{"formula": "Al2GaScN4", "sg": "#6", "case": "neutral H in an interstitial position, biaxial ε∥ = +3% in (010) (parent hex. {11-20}), 32 atoms per cell, pure-element chemical potentials", "xc": "GGA-PBEsol", "defect formation energy [eV]": 1.59}
{"formula": "ZrTaC2", "sg": "P4/mmm", "xc": "GGA-PBE", "cell volume per atom [Å^3/atom]": 12.0}
{"formula": "scheelite-type YVO4", "sg": "I41/a", "case": "(001) surface, 11.3 Å film", "xc": "PBEsol+U", "remark": "doubtful: it includes the strain energy of another functional's geometry", "surface energy γ [J m-2]": 0.77}
{"formula": "w-BN", "sg": "P63mc", "case": "(10-10) surface, 4.4 Å film", "measured": "BN (cubic, F-43m): electron affinity -0.3 eV", "xc": "WC", "electron affinity χ [eV]": 1.25}
{"formula": "Sn2Si3Ge5", "sg": "Cm", "case": "neutral Sn vacancy, 30-atom cell, from the pure elements", "xc": "r2SCAN meta-GGA", "remark": "doubtful", "defect formation energy [eV]": 2.69}
{"formula": "Ga7As3PSb3", "sg": "#1", "case": "Si substitutional on Ga (site 4 of 7), substituted fraction x = 1/14", "xc": "r2SCAN meta-GGA", "remark": "doubtful", "substitutional energy [eV]": 1.35}
{"formula": "GeSi9", "sg": "#160", "case": "neutral Si-site vacancy (site 7 of 9), Ge-rich limit, 40-atom supercell", "xc": "GGA-PBE", "remark": "doubtful: it includes the strain energy of another functional's geometry", "defect formation energy [eV]": 2.24}
{"formula": "NaCl-type BiSc", "xc": "vdW-DF-cx", "N(E) within ~0.2 eV of EF [states/eV per atom]": 0.195, "average vF [10⁵ m/s]": 6.405}
{"formula": "Ni6SiSe2", "sg": "#107", "case": "(100) surface, t_film = 5.3 Å", "xc": "SevenNet-l3i5 (machine-learned potential)", "surface energy γ [J m-2]": 1.09}
{"formula": "Mo2S3Se", "sg": "#187", "case": "Re substitutional on Mo (site 1 of 3), substituted fraction x = 1/12", "measured": "Mo2S3Se (alloy, P63/mmc): optical gap 1.79 eV (1 layer, photoluminescence)", "xc": "DFT-LDA", "theoretical largest energy gap near the Fermi level [eV]": 0.209, "theoretical E_LUMO − E_HOMO [eV]": 0.000}
{"formula": "ZnCuO2", "sg": "#156", "case": "(11-20) surface, t_film = 4.8 Å", "xc": "GGA-PBEsol", "N(E) within ~0.2 eV of EF [states/eV per atom]": 0.915}
{"formula": "MoWO6", "sg": "#6", "case": "2D sheet, 1L", "xc": "GGA-PBE", "remark": "doubtful", "electron affinity χ [eV]": 7.65}
{"formula": "α-GeSe", "case": "2D sheet, 3 layers thick", "measured": "GeSe (Pnma): smallest direct gap 1.52 eV (nanostructure, 4 layers, diffuse reflectance)", "xc": "HSE06 hybrid DFT", "theoretical lowest direct bandgap [eV]": 1.471}
{"formula": "MoWS4", "sg": "#187", "case": "neutral Mo-site vacancy, 24-atom supercell", "xc": "r2SCAN meta-GGA", "remark": "doubtful: the moment doesn't fit the electron count, so bands are partly filled on this k-mesh", "net μ_spin per cell [μ_B]": 2.688, "largest local magnetic moment (spin contribution) [μ_B]": 0.223}
{"formula": "ZnMgCl4", "sg": "#12", "xc": "PBE+D3(BJ)", "min. optical phonon freq. at Γ (imag. as negative) [1/cm]": 93.51, "one-third of the trace of the high-frequency dielectric tensor": 3.198}
{"formula": "FeCrO3", "sg": "#148", "case": "Ti substitutional on Cr, substituted fraction x = 1/8", "xc": "GGA-PBEsol", "net μ_spin per cell [μ_B]": 18, "largest local magnetic moment (spin contribution) [μ_B]": 3.683}